DFT results

* LaOs4Sb12 (Im-3), element: La: PBEsol, harmonic minimum PBEsol ω_opt at Γ (< 0 if imaginary) 39 cm-1, PBEsol wavenumber of the highest mode at q = 0 with no LO-TO correction 213 cm-1, lowest cell-doubling zone-boundary phonon frequency from PBEsol (imaginary frequencies given as negative) 34 cm-1, most negative imaginary-mode wavenumber calculated with the PBEsol functional (0 if none) 0 cm-1, PBEsol highest phonon frequency ω_max 222 cm-1, centroid of the PBEsol phonon density of states 136 cm-1
* manganese trifluoride (Cmcm): r²SCAN+U formation energy per atom -2.69 eV/atom [measured: MnF3 (C2/c): formation enthalpy -1071.1 kJ/mol (298 K)]
* LiMgSi3N5 (P21): DFT-PBE formation energy per atom -1.06 eV/atom
* silver niobium sulfide (AgNbS₂) (P6₃/mmc): DFT-PBE formation energy per atom -0.83 eV/atom
* silver iridium fluoride (AgIrF₇) (C2/m): DFT (r2SCAN) (remark: the magnetic order is undecided) net magnetization 0.22 μB/atom
* KTlGa2O4 (R-3): DFT (r2SCAN) ρ 6.00 g cm⁻³, signed distance to the hull of all other phases (positive above) 10 meV per atom, atomisation energy per atom 4.30 eV/atom
* Pb₃I₅Br (P1̄): DFT-PBE ρ 3.62 g cm⁻³, signed distance to the hull of all other phases (positive above) 19 meV per atom, atomisation energy per atom 2.56 eV/atom
* Rb2Se3 (Cmc21): r²SCAN+rVV10 volume per atom 33.0 Å^3/atom [measured: volume 34.02 Å³/atom (diffraction)]
* Rb4CrTe3 (Cmcm): DFT (r2SCAN) calculated E_gap 0.39 eV
* thallium tantalum nickel sulfide (TlTaNiS₃) (Cmcm): r²SCAN+rVV10 rigidity modulus 33.4 GPa, Young's modulus of elasticity 84.8 GPa
* calcium cobalt oxide (CaCo₃O₅) (Cmcm): DFT (r2SCAN) net magnetization 0.00 μB/atom
* KCuZnP4 (Fdd2): DFT-PBE volume per atom 19.6 Å^3/atom
* Cs-Bi compound CsBi (P2₁2₁2₁): HSE06+D3 calculated E_gap 0.85 eV
* tantalum cobalt nickel silicide (Ta₂Co₂NiSi) (Cmcm): DFT (r2SCAN) volume per atom 12.6 Å^3/atom
* scandium indium oxide (ScInO₃) (R3̄), start: r²SCAN: G₀W₀@r²SCAN minimum over k of Ec(k) − Ev(k) in r2SCAN-based G0W0 5.48 eV, energy difference between the lowest direct and fundamental quasiparticle gaps (G₀W₀, r²SCAN starting point) 0.22 eV
* potassium copper fluoride (KCuF₄) (P6̄2m): DFT (r2SCAN) net magnetization 0.00 μB/atom
* chromic oxide (R3̄c): r²SCAN+U calculated minimum direct band gap 3.10 eV [measured: Cr2O3 (corundum, R-3c): smallest direct gap 3.2 eV (film, 300 K, UV-Vis-IR absorption)]
* KLi2VS4 (I-42m): r²SCAN+rVV10 ρ 2.19 g cm⁻³, signed distance to the hull of all other phases (positive above) 30 meV per atom, atomisation energy per atom 3.95 eV/atom
* sodium copper selenide (NaCu₄Se₄) (P6₃/mmc): DFT (r2SCAN) ρ 5.58 g cm⁻³, signed distance to the hull of all other phases (positive above) 8 meV per atom, atomisation energy per atom 3.36 eV/atom, density of states at the Fermi level 0.27 per eV per atom
* Ba2Be2HfO6 (Immm): DFT (r2SCAN) net magnetization 0.00 μB/atom
* lanthanum iron ruthenium oxide (La₄Fe₃RuO₁₂) (P1̄): r²SCAN+U calculated E_gap 0.61 eV
* LiO2 (R-3m): r²SCAN+rVV10 (remark: the magnetic order is undecided) net magnetization 0.00 μB/atom
* BaP₂N₄ (I4̄m2): DFT (r2SCAN) formation energy per atom -0.89 eV/atom
* magnesium cobalt hydride (MgCoH₇) (C2/c): DFT-PBEsol volume per atom 8.5 Å^3/atom